trigonal TaHf2C3 (space group P-3m1, #164) / PBEsol / volume: 11.7 Å³ per atom
rock-salt TiC (space group Fm-3m), at 3 GPa / MEAM (force field) / volume: 10.7 Å³ per atom [experiment: TiC (Fm-3m) at ambient pressure: volume 10.13 Å³/atom (diffraction)]
cubic Pd3Ag (space group Pm-3m, #221) / PET-OMAD-S (machine-learned potential) / volume: 15.0 Å³ per atom
rhombohedral TiZrC (space group R3m, #160) / PBEsol / volume: 14.7 Å³ per atom
tetragonal Hg2SeS (space group P-4m2, #115) / PET-OMAD-S (machine-learned potential) / volume: 27.0 Å³ per atom
cubic Ca3NSb (space group Pm-3m, #221), +3.6% uniaxial strain along [001] / PBE / volume: 23.6 Å³ per atom [experiment: unstrained Ca3NSb (Pm-3m): volume 22.87 Å³/atom (diffraction)]
rock-salt silver chloride (space group Fm-3m, #225) / PBE / volume: 22.0 Å³ per atom [experiment: volume 21.33 Å³/atom (diffraction)]
NbMo3N4 (space group P-6m2) / r2SCAN+SOC / volume: 10.2 Å³ per atom
hexagonal NbWC2 (space group P-6m2, #187) / PET-OMAD-S (machine-learned potential) / volume: 10.8 Å³ per atom
hcp hafnium (space group P63/mmc, #194) / LAK / volume: 23.4 Å³ per atom [experiment: volume 22.35 Å³/atom (diffraction)]
CaF2-type cobalt disilicide / PBE / volume: 12.8 Å³ per atom [experiment: volume 12.87 Å³/atom (diffraction)]
rhombohedral AlGaN2 (space group R3m, #160) / PET-MAD-S 1.6 (machine-learned potential) / volume: 10.9 Å³ per atom
B2 ZnY, -1% biaxial strain in the (001) plane / r2SCAN / volume: 22.4 Å³ per atom [experiment: unstrained ZnY (Pm-3m): volume 22.90 Å³/atom (diffraction)]
tetragonal GaBAs2 (space group P-4m2, #115), -2.4% biaxial strain in the (001) plane / LDA / volume: 17.0 Å³ per atom
zinc-blende ZnS (space group F-43m, #216) / LDA / volume: 18.5 Å³ per atom [experiment: volume 19.78 Å³/atom (diffraction)]
Cu3Au-type Au3Li / LDA / volume: 15.6 Å³ per atom [experiment: volume 15.68 Å³/atom (diffraction)]
hexagonal PtCu (space group P-6m2, #187) / PET-OMAD-S (machine-learned potential) / volume: 13.4 Å³ per atom
Ag (space group Fm-3m) / PET-OMAD-S (machine-learned potential) / volume: 16.6 Å³ per atom [experiment: volume 17.05 Å³/atom (293 K, diffraction)]
Ta (space group Im-3m) / PBEsol / volume: 17.7 Å³ per atom [experiment: volume 18.01 Å³/atom (diffraction)]
tetragonal Cu2CaSi2 (space group I4/mmm, #139) / r2SCAN / volume: 16.0 Å³ per atom [experiment: volume 16.32 Å³/atom (diffraction)]
half-Heusler yttrium platinum antimonide / PET-OMAD-S (machine-learned potential) / volume: 23.2 Å³ per atom [experiment: volume 23.05 Å³/atom (diffraction)]
hexagonal HfGeN2 (space group P-6m2, #187) / PBEsol / volume: 12.3 Å³ per atom
3C-SiC (space group F-43m), +2% uniaxial strain along [110] / PBEsol / volume: 10.5 Å³ per atom [experiment: unstrained SiC (F-43m): volume 10.35 Å³/atom (diffraction)]
tetragonal osmium dioxide (space group P42/mnm, #136) / r2SCAN / volume: 10.6 Å³ per atom [experiment: volume 10.75 Å³/atom (diffraction)]